Formula	Space group	Case	Theory	Remark	Result	expt.
TaNbN2	P-6	-	PET-MAD-S 1.6 (machine-learned potential)	-	ΔE_f -1.3 eV atom⁻¹	-
rhombohedral InGa2AlO6	R3	-	PBE	-	ΔE_f -2.0 eV atom⁻¹	-
trigonal GaAl2	P-3m1	-	PET-OMAD-S (machine-learned potential)	-	lowest optical phonon frequency at Γ (imaginary shown as negative) 82.82 cm⁻¹	-
Sn5Se2Te3	R-3m	-2.4% uniaxial strain along [0001]	r2SCAN	-	avg. transverse strain ε_T 0.812 %	-
ZrMo3Fe3Si6	Cmm2	-	PET-OMat-S (machine-learned potential)	not the ground state	bulk modulus B 172 GPa	-
orthorhombic NiGe	Pnma	-1.5% uniaxial strain along [001]	PET-MAD-S 1.6 (machine-learned potential)	-	volume 13 A^3/atom	unstrained NiGe (Pnma): volume 13.40 Å³/atom (diffraction)
trigonal Hg2STe	P3m1	-	PET-OMat-S (machine-learned potential)	-	volume 32 A^3/atom	-
orthorhombic KScHf2O6	Amm2	-	LDA	doubtful	CBM effective mass 1.86 m0	-
Mo4S7Se	P3m1	at 3 GPa	LDA	-	calculated band gap E_g 0.3 eV	-
tetragonal ZrO2	-	+2.4% uniaxial strain along [110]	r2SCAN	doubtful	directionally averaged hole effective mass (harmonic mean) 1.401 m0	-
Fe4GaAlB4	Cmmm	spins ferromagnetic	PBEsol	-	net magnetic moment μ 0.5 μ_B/atom	-
monoclinic Ta2Nb2AsBi3	C2	+1% biaxial strain in the (001) plane	LDA	-	mean density of states in a window of roughly ±0.2 eV centred on E_F 0.287 states/eV per atom; mean biaxial stress (tension positive) 3.028 GPa	-
rock-salt BaTe	Fm-3m	-	WC	-	calculated band gap E_g 1.5 eV	-
olivine Mg2SiO4	-	+1.6% uniaxial strain along [100], other dimensions held	r2SCAN	-	nearest-neighbor distance averaged over all atoms 1.760 angstrom; shortest center-to-vertex distance in the Si coordination polyhedron 1.619 angstrom; first-shell Si bond distance (max.) 1.662 angstrom	-
orthorhombic AlB3N4	Pmm2	at 1.5 GPa	rev-vdW-DF2	doubtful	directionally averaged hole effective mass (harmonic mean) 1.127 m0	-
monoclinic LaY2LuO6	Pm	-	PBEsol	-	lowest optical phonon frequency at Γ (imaginary shown as negative) 80.87 cm⁻¹	-
orthorhombic BaS2	Cmmm	-	SevenNet-l3i5+D3(BJ) (machine-learned potential)	doubtful: it relaxed to a cell whose proportions differ from the given one's by over 8%	volume 27 A^3/atom	BaS2 (C2/c): volume 29.04 Å³/atom (diffraction)
trigonal CoIrAgCu	P3m1	-	PBE	-	volume 14 A^3/atom	-
rhombohedral Li2TaSbO6	R3	-	PBE	-	ΔE_f -2.2 eV atom⁻¹	-
trigonal InAlAsSb	P3m1	+0.75% biaxial strain in the (10-10) plane	PBEsol	-	lowest optical phonon frequency at Γ (imaginary shown as negative) 42.34 cm⁻¹	-
tetragonal Mn4AuZn3	P4/mmm	+1% uniaxial strain along [100], other dimensions held	LDA (VWN)	-	mean density of states in a window of roughly ±0.2 eV centred on E_F 0.720 states/eV per atom; near-E_F spin polarization -34.12 %; largest local magnetic moment (spin contribution) 3.513 μ_B	-
rock-salt SrTe	-	-	SevenNet-l3i5+D3(BJ) (machine-learned potential)	-	ΔE_f -1.8 eV atom⁻¹	-
ZnPb2SnO5	P3m1	+1.6% biaxial strain in the (0001) plane	rev-vdW-DF2	-	strain component in the direction normal to (0001) -1.960 %	-
tetragonal Li5Cl4Br	I4/mmm	-	PBEsol	-	volume 17 A^3/atom	-
B1 ZnO	-	-	PBE	-	bulk modulus B 166 GPa	bulk modulus 191 GPa (powder, 300 K, X-ray P-V-T Birch-Murnaghan fit)
SnO2	-	sheet, -1% uniaxial strain in its plane, at right angles to a shortest lattice vector	PBEsol	-	E_vac − E_CBM 5.5 eV	-
Si2CGe	P3m1	-2.25% uniaxial strain along [0001]	PBE+D3(BJ)	-	mean density of states in a window of roughly ±0.4 eV centred on E_F 0.155 states/eV per atom	-
cubic perovskite SrNbO3	Pm-3m	+1% uniaxial strain along [001]	PET-OMat-S (machine-learned potential)	-	volume 14 A^3/atom	unstrained SrNbO3 (Pnma): volume 13.07 Å³/atom (diffraction)
Li2CuMn3O8	R-3m	-	r2SCAN	-	mean density of states in a window of roughly ±0.4 eV centred on E_F 0.176 states/eV per atom; near-E_F spin polarization -88.44 %; largest local magnetic moment (spin contribution) 2.505 μ_B	-
cubic Heusler Mn3Ga	-	no spin	PBEsol	-	lattice parameter along the a axis 5.618 angstrom; ρ 8.785 g cm⁻³; nearest-neighbor distance averaged over all atoms 2.433 angstrom	Mn3Ga (D0_3, Fm-3m): a = 5.91 Å (cubic, out-of-plane parameter, film on V (001)); Mn3Ga (tetragonal, I4/mmm): density 7184 kg/m³, or 7.184 g/cm³ (300 K, from X-ray cell)
monoclinic GaAlSb2	Pm	+1.6% uniaxial strain along [010]	PBEsol	-	lattice parameter along the a axis 7.467 angstrom; lattice parameter b 4.426 angstrom; c 10.59 angstrom; ρ 4.843 g cm⁻³; nearest-neighbor distance averaged over all atoms 2.654 angstrom; shortest center-to-vertex distance in the Ga coordination polyhedron 2.644 angstrom	-
orthorhombic AuSn8Sb	C222	-2.4% biaxial strain in the (001) plane	r2SCAN	-	volume 27 A^3/atom	-